Computed values

[PBE] GaAlO3 in Cc, monoclinic: density = 3.636 g/cm3, average nearest-neighbor distance ⟨d_NN⟩ = 1.806 Å, unit-cell edge length a = 9.459 Å, lattice parameter b = 5.835 Å, c = 5.204 Å, conventional unit-cell parameter β = 113.0 °
[PBE] Ge2Sc2Te5 in Cm, monoclinic: density = 5.461 g/cm3, average nearest-neighbor distance ⟨d_NN⟩ = 2.842 Å, unit-cell edge length a = 13.31 Å, lattice parameter b = 5.942 Å, c = 9.423 Å, conventional unit-cell parameter β = 134.6 °
[PBEsol] ZrRu2N3 in Immm: density = 9.137 g/cm3, average nearest-neighbor distance ⟨d_NN⟩ = 2.107 Å, unit-cell edge length a = 3.255 Å, lattice parameter b = 4.332 Å, c = 8.646 Å, average distance from the Ru site to its 6 nearest neighbors = 2.137 Å
[PBEsol] pyrochlore ytterbium dititanate, +3% (001) biaxial strain: density = 7.192 g/cm3, average nearest-neighbor distance ⟨d_NN⟩ = 2.024 Å, d_min(Ti–first shell) = 1.960 Å, distance from Ti to its farthest first-shell neighbor = 1.979 Å, out-of-plane strain normal to (001) = -1.945 % [observed: unstrained Yb2Ti2O7 (Fd-3m): density = 7310 kg/m³, or 7.31 g/cm³]
[PBE+D3(BJ)] ordered AlSe0.5S0.5 in P-6m2, hexagonal: density = 2.991 g/cm3, average nearest-neighbor distance ⟨d_NN⟩ = 2.382 Å, unit-cell edge length a = 3.637 Å, average distance from the Al site to its 4 nearest neighbors = 2.428 Å
[PBEsol] KInSe2 in I-42d, tetragonal: density = 4.078 g/cm3, average nearest-neighbor distance ⟨d_NN⟩ = 2.746 Å, unit-cell edge length a = 7.505 Å, c = 9.016 Å, average distance from the K site to its 4 nearest neighbors = 3.235 Å
[PBEsol] MnS in F-43m, at 2 GPa: density = 3.793 g/cm3, average nearest-neighbor distance ⟨d_NN⟩ = 2.313 Å, shortest interatomic distance involving Mn = 2.313 Å [observed: MnS (β, F-43m) at ambient pressure: density = 3.3 g/cm³]
[PBE+D3(BJ)] CaMgPI in R3m, rhombohedral: density = 3.582 g/cm3, average nearest-neighbor distance ⟨d_NN⟩ = 2.796 Å, unit-cell edge length a = 4.107 Å, c = 21.16 Å, average distance from the I site to its 6 nearest neighbors = 3.280 Å
[PBEsol] rhombohedral iron trifluoride (remark: not the ground state): density = 3.647 g/cm3, average nearest-neighbor distance ⟨d_NN⟩ = 1.939 Å, unit-cell edge length a = 5.149 Å, c = 13.43 Å, average distance from the Fe site to its 6 nearest neighbors = 1.939 Å [observed: density = 3.52 g/cm³ (293 K), a = 5.205, c = 13.321 Å (VF3 type)]
[PBEsol] BaGa2 in P4/nmm, tetragonal: density = 5.685 g/cm3, average nearest-neighbor distance ⟨d_NN⟩ = 2.919 Å, unit-cell edge length a = 4.584 Å, c = 7.694 Å, average distance from the Ga site to its 4 nearest neighbors = 2.720 Å
[PBEsol] V3O4 in Fd-3m, -2.4% biaxial strain in the (001) plane: density = 4.969 g/cm3, average nearest-neighbor distance ⟨d_NN⟩ = 1.948 Å, distance from V to its farthest first-shell neighbor = 2.053 Å, out-of-plane strain normal to (001) = 6.363 %
[PBEsol] PbB2GeO6 in R-3, rhombohedral: density = 5.986 g/cm3, average nearest-neighbor distance ⟨d_NN⟩ = 1.549 Å, unit-cell edge length a = 4.804 Å, c = 16.55 Å, average distance from the Ge site to its 6 nearest neighbors = 1.896 Å
[PBE] ZrFe6Ge6 in P6/mmm, hexagonal: density = 7.933 g/cm3, average nearest-neighbor distance ⟨d_NN⟩ = 2.527 Å, unit-cell edge length a = 5.070 Å, c = 8.107 Å, average distance from the Zr site to its 20 nearest neighbors = 3.100 Å [observed: a = 5.065, c = 8.057 Å (powder X-ray diffraction)]
[PBE] TiZr3O8 in Amm2: density = 5.527 g/cm3, average nearest-neighbor distance ⟨d_NN⟩ = 2.007 Å, unit-cell edge length a = 3.582 Å, lattice parameter b = 7.113 Å, c = 10.60 Å, average distance from the Ti site to its 4 nearest neighbors = 1.958 Å
[PBEsol] Fe2PtPd in Pmmm, orthorhombic: density = 12.90 g/cm3, average nearest-neighbor distance ⟨d_NN⟩ = 2.649 Å, unit-cell edge length a = 2.674 Å, lattice parameter b = 3.715 Å, c = 5.353 Å, average distance from the Pd site to its 12 nearest neighbors = 2.663 Å
[r2SCAN] LiSrNb2O6 in Cmmm, orthorhombic: density = 5.028 g/cm3, average nearest-neighbor distance ⟨d_NN⟩ = 2.115 Å, unit-cell edge length a = 7.835 Å, lattice parameter b = 7.900 Å, c = 4.016 Å, average distance from the Li site to its 12 nearest neighbors = 2.819 Å
[PBE] Li4AgBr5 in R-3m, rhombohedral: density = 4.067 g/cm3, average nearest-neighbor distance ⟨d_NN⟩ = 2.782 Å, unit-cell edge length a = 3.946 Å, c = 48.62 Å, average distance from the Br site to its 6 nearest neighbors = 2.797 Å
[PBEsol] InN in P63/mmc: density = 8.317 g/cm3, average nearest-neighbor distance ⟨d_NN⟩ = 2.345 Å, unit-cell edge length a = 3.248 Å, c = 5.629 Å, shortest interatomic distance involving In = 2.345 Å [observed: InN (wurtzite, P63mc): density = 6.88 g/cm³ (300 K)]
[PBE] ZrSi5C5Sn in P3, trigonal: density = 4.445 g/cm3, average nearest-neighbor distance ⟨d_NN⟩ = 2.008 Å, unit-cell edge length a = 5.825 Å, c = 5.217 Å, average distance from the Zr site to its 4 nearest neighbors = 2.551 Å
[PBEsol] MgCdSe2 in Amm2: density = 4.503 g/cm3, average nearest-neighbor distance ⟨d_NN⟩ = 2.589 Å, unit-cell edge length a = 8.504 Å, lattice parameter b = 8.504 Å, c = 12.02 Å
[PBE] CaSrTi2O6 in P4mm, tetragonal: density = 4.355 g/cm3, average nearest-neighbor distance ⟨d_NN⟩ = 2.031 Å, unit-cell edge length a = 3.893 Å, average distance from the Ca site to its 12 nearest neighbors = 2.775 Å
[LDA] hexagonal zinc telluride in P6_3mc, hexagonal: density = 5.909 g/cm3, average nearest-neighbor distance ⟨d_NN⟩ = 2.601 Å, unit-cell edge length a = 4.236 Å, c = 6.979 Å, average distance from the Te site to its 4 nearest neighbors = 2.602 Å [observed: a = 4.31, c = 7.09 Å (wurtzite, 298 K); ZnTe (zincblende, F-43m): density = 5.636 g/cm³]
[PBEsol] FeCd13 in C2/m, monoclinic: density = 9.025 g/cm3, average nearest-neighbor distance ⟨d_NN⟩ = 2.857 Å, unit-cell edge length a = 11.77 Å, lattice parameter b = 8.488 Å, c = 5.701 Å, conventional unit-cell parameter β = 101.4 °
[PBEsol] PtPb4 in Ccce: density = 12.69 g/cm3, average nearest-neighbor distance ⟨d_NN⟩ = 2.868 Å, unit-cell edge length a = 6.676 Å, lattice parameter b = 12.04 Å, c = 6.667 Å, average distance from the Pb site to its 4 nearest neighbors = 3.057 Å
[PBE] D022 TaNi3 in I4/mmm: density = 11.96 g/cm3, average nearest-neighbor distance ⟨d_NN⟩ = 2.571 Å, unit-cell edge length a = 3.636 Å, c = 7.499 Å, average distance from the Ni site to its 12 nearest neighbors = 2.598 Å [observed: a = 3.627, c = 7.455 Å (D022)]
[PBEsol] HfNb3N4 in Pm-3m, cubic: density = 9.928 g/cm3, average nearest-neighbor distance ⟨d_NN⟩ = 2.206 Å, unit-cell edge length a = 4.411 Å, average distance from the Nb site to its 6 nearest neighbors = 2.206 Å
[rev-vdW-DF2] SnSi3C4 in Pmm2: density = 3.486 g/cm3, average nearest-neighbor distance ⟨d_NN⟩ = 1.738 Å, unit-cell edge length a = 3.229 Å, lattice parameter b = 6.462 Å, c = 5.730 Å, average distance from the Sn site to its 3 nearest neighbors = 2.008 Å
[PBE] Hg4SSeTe2 in Pmm2, orthorhombic: density = 9.324 g/cm3, average nearest-neighbor distance ⟨d_NN⟩ = 2.845 Å, unit-cell edge length a = 4.099 Å, lattice parameter b = 6.073 Å, c = 8.359 Å, average distance from the Hg site to its 6 nearest neighbors = 2.966 Å
[PBE+D3(BJ)] TaMoS2Se2 in Pm, monoclinic: density = 7.277 g/cm3, average nearest-neighbor distance ⟨d_NN⟩ = 2.469 Å, unit-cell edge length a = 5.709 Å, lattice parameter b = 3.300 Å, c = 6.364 Å, conventional unit-cell parameter β = 108.3 °
[PBEsol] MnHgS2 in P3m1, trigonal (remark: not the ground state): density = 5.728 g/cm3, average nearest-neighbor distance ⟨d_NN⟩ = 2.417 Å, unit-cell edge length a = 4.041 Å, c = 6.554 Å, average distance from the Mn site to its 4 nearest neighbors = 2.408 Å
[PBEsol] PdCuSn2 in P3m1, trigonal: density = 8.918 g/cm3, average nearest-neighbor distance ⟨d_NN⟩ = 2.641 Å, unit-cell edge length a = 4.064 Å, average distance from the Pd site to its 8 nearest neighbors = 2.713 Å
[PBEsol] YInAlN3 in Imm2, orthorhombic: density = 6.374 g/cm3, average nearest-neighbor distance ⟨d_NN⟩ = 2.174 Å, unit-cell edge length a = 3.187 Å, lattice parameter b = 4.668 Å, c = 9.553 Å, average distance from the Y site to its 6 nearest neighbors = 2.342 Å